Computed values

PbMoO3Se (space group Amm2)
functional: DFT-PBE
net magnetic moment μ: 0.00 μB per atom

Ag6Ti2CrF18 (space group P-3m1)
functional: PBE+U
net magnetic moment μ: 0.07 μB per atom

MnRh (space group Pm-3m), +1% biaxial strain in the (001) plane
functional: revPBE
net magnetic moment μ: 2.05 μB per atom

Na4LuCrO5 (space group Cmcm)
functional: DFT-r2SCAN
net magnetic moment μ: 0.27 μB per atom

FeCoNi (space group P3m1), +2% uniaxial strain along [0001], other dimensions held
functional: DFT (LDA)
net magnetic moment μ: 1.47 μB per atom
lab value: unstrained Fe0.333Co0.333Ni0.333 (alloy, Fm-3m): saturation moment per atom 1.702 μB (5 K, SQUID magnetometry)

Ba2TiVS6 (space group P-3m1), biaxially strained by +2% in the (0001) plane, cell otherwise fixed
functional: DFT-r2SCAN
net magnetic moment μ: 0.06 μB per atom

ErPt5 (space group P6/mmm), under uniaxial strain of -0.8% in the [11-20] direction
functional: DFT-PBEsol
net magnetic moment μ: 0.43 μB per atom

CdMnO2 (space group R-3m), ε_biax = -1.2% in the (0001) plane
functional: AM05
net magnetic moment μ: 1.24 μB per atom

nickel monoxide (NiO) (space group F-43m)
functional: DFT-PBE
net magnetic moment μ: 1.00 μB per atom

Sr3Fe2O5Br2 (space group I4/mmm)
functional: PBE+D3(BJ)
net magnetic moment μ: 0.65 μB per atom

NiMn (space group P4/mmm), at the lattice parameters of NiPt
functional: DFT-r2SCAN
net magnetic moment μ: 2.23 μB per atom

ordered VS1.5Se0.5, free-standing 2D crystal, biaxial strain ε∥ = +1%
functional: r2SCAN+rVV10
net magnetic moment μ: 0.33 μB per atom

ordered CrP0.5As0.5 (space group P-6m2), under 3 GPa pressure
functional: DFT-PBEsol
net magnetic moment μ: 1.02 μB per atom

PbFe2SnO6 (space group P4/mmm), under 1.5 GPa pressure
functional: DFT-PBEsol
net magnetic moment μ: 0.66 μB per atom

Cs2MnS2 (space group Ibam), under uniaxial strain of +1.5% in the [001] direction
functional: WC
net magnetic moment μ: 1.00 μB per atom

LaGdO2S (space group P3m1)
functional: DFT (LDA)
net magnetic moment μ: 1.40 μB per atom

Li4BiNi3O8 (space group R-3m)
functional: PBE+U
net magnetic moment μ: 0.31 μB per atom

CaMnPb2 (space group I-4m2), -1% biaxial strain in the (001) plane
functional: DFT-PBE
net magnetic moment μ: 0.00 μB per atom

Cr3Co9O16 (space group C222)
functional: DFT-r2SCAN
net magnetic moment μ: 0.54 μB per atom

Fe6CoNi (space group P4/mmm), at the lattice parameters of Fe6PtNi
functional: DFT-PBEsol
net magnetic moment μ: 2.24 μB per atom

CoNi3 (space group Cmmm), ε_biax = +2% in the (001) plane
functional: DFT-r2SCAN
net magnetic moment μ: 1.01 μB per atom
lab value: unstrained CoNi3 (alloy, Fm-3m): saturation moment per atom 0.9625 μB (magnetic induction)

LaCo2Si (space group R-3m), at the lattice parameters of LaPt2Si
functional: DFT-PBE
net magnetic moment μ: 0.45 μB per atom

SrFeO2 (space group P4/mmm), spins antiparallel between neighbouring (100) planes
functional: WC
net magnetic moment μ: 0.00 μB per atom

MnLi2Sn (space group Fm-3m)
functional: DFT (LDA)
net magnetic moment μ: 0.95 μB per atom

cobalt dibromide (CoBr2), free-standing 2D crystal
functional: DFT-HSE06
net magnetic moment μ: 1.00 μB per atom

MnZrO3 (space group R3c), -2% biaxial strain in the (0001) plane
functional: DFT-PBE
net magnetic moment μ: 0.00 μB per atom

Ba3NiRuO6 (space group C2/c)
functional: PBE+U
net magnetic moment μ: 0.00 μB per atom

CaMnTe2 (space group C2/m), -2.25% uniaxial strain along [010]
functional: DFT-r2SCAN
net magnetic moment μ: 0.00 μB per atom

Fe3Ni2 (space group P4/mmm), biaxially strained by +2.4% in the (001) plane, cell otherwise fixed
functional: DFT-PBE
net magnetic moment μ: 1.86 μB per atom
lab value: unstrained Fe0.6Ni0.4 (alloy, Fm-3m): saturation moment per atom 1.673 μB (5 K, SQUID magnetometry)

nickelous carbonate (NiCO3) (space group R-3c), +4.5% [11-20]/[1-100] shear strain
functional: DFT-PBEsol
net magnetic moment μ: 0.00 μB per atom

CrB-type manganese monoboride
functional: DFT-PBE
net magnetic moment μ: 0.87 μB per atom
lab value: saturation moment per atom 0.77 μB (10 K, vibrating-sample magnetometry)

Hg2MnAlO5 (space group Ima2)
functional: DFT-r2SCAN
net magnetic moment μ: 0.44 μB per atom